Compound  Space group  experiment  Functional  Average volume per atom [Å3/atom]
iridium sulfide IrS2  Pnma  volume = 16.54 Å³/atom (diffraction)  LAK  17.4
iseite (Mn2Mo3O8)  -  volume = 11.50 Å³/atom (diffraction)  r2SCAN meta-GGA  11.4
indium fluoride InF3  R-3c  volume = 15.19 Å³/atom (diffraction)  PBE0  16.4
beta-Ga2O3  C2/m  volume = 10.44 Å³/atom (273 K, diffraction)  r2SCAN0  10.3